crystal, symmetry, case, experiment, functional, remark, calculated band gap [eV]
La₂₄BiIn₇O₄₈, "Cm, monoclinic", -, -, r2SCANh, -, 3.38
CaZn₂P₂, "P3̄m1, trigonal", -, -, DFT-HSE06, -, 1.52
YWB₄, "Pbam, orthorhombic", -, -, r2SCAN+rVV10, -, 0.27
In24IrAs7Se48, P1, -, -, DFT-HSE06, -, 1.22
Mg3In2Se6, R-3m, -, -, G0W0 with spin-orbit coupling, -, 1.95
beta-GaS, -, -, "band gap 2.62 eV (beta, hexagonal layered, single crystal, 10 K, optical transmission)", DFT-HSE06, -, 2.33
CsAgZrTe₃, "P2₁/m, monoclinic", -, -, DFT-HSE06, -, 0.68
BeSiSb₂, "I4̄2d, tetragonal", -, -, DFT-HSE06, -, 0.92
MgCrO₄, "C2/m, monoclinic", -, -, DD-r2SCANH, -, 5.16
HfPtSi, Pnma, -, -, DFT (LDA), -, 0.00
Tb₂Ni₂Sn, "Immm, orthorhombic", -, -, DFT-r2SCAN, 4f levels left out, 0.00
AgMg2AlS4, I-42m, -, -, DD-r2SCANH with spin-orbit coupling, -, 4.42
Mg2Nb2O7, P21/c, -, -, DFT-HSE06, -, 5.48
Sc₄In₂O₉, "P3̄c1, trigonal", -, -, an optimally tuned hybrid with spin-orbit coupling, -, 6.03
BiInTe₂, "R3m, rhombohedral", -, -, r2SCAN+rVV10, -, 0.00
ordered Ba₀.₈₇₅Ca₀.₁₂₅GeO₃, "P1, triclinic", -, -, DFT-HSE06, -, 5.40
tetragonal SrMoO₄, -, -, -, DFT-HSE06, -, 5.22
Sr₂FeWO₆, "P2₁/c, monoclinic", -, -, DFT-HSE06, -, 0.81
Sr₂CdSbP, "Cmc2₁, orthorhombic", -, -, DFT-HSE06, -, 0.99
KAuSe, "Cmcm, orthorhombic", spin polarization neglected, -, r2SCAN+rVV10, -, 2.19
Li2CaGeO4, I-42m, -, -, DFT-r2SCAN, -, 5.09
Al2Te4O11, P21/c, -, -, DFT-HSE06, -, 3.97
CuGa₅S₈, "F4̄3m, cubic", -, "CuGa5S8 (amorphous): band gap 2.0 eV (film, spray-pyrolysed)", DFT-HSE06, -, 1.31
orthorhombic InS, Pnnm, -, "band gap 1.9 eV (single crystal, 300 K, optical measurements)", DFT-HSE06, -, 1.81
NaFe3O5, Cmcm, -, -, r2SCAN+U, -, 1.59
LiMg₂₆Se₂₇, "Fm3̄m, cubic", -, -, B3LYP, -, 0.00
Ba₃P₄, "Fdd2, orthorhombic", -, -, DFT-HSE06, -, 1.09
InNb₃O₉, "P2₁/m, monoclinic", -, -, DFT-HSE06, -, 4.02
stannite-type Cu₂MnGeSe₄, -, -, Cu2MnGeSe4 (Pmn21): band gap 1.48 eV, DFT-r2SCAN, -, 0.42
Ta₃SI₄Cl₃, "P3m1, trigonal", -, -, HSE06+D3, -, 1.68
K₂PbCr₂O₈, "R3̄m, rhombohedral", -, -, DFT-HSE06, -, 3.63
Sr₂TaN₃, "C2/c, monoclinic", -, -, DD-r2SCANH with spin-orbit coupling, -, 4.07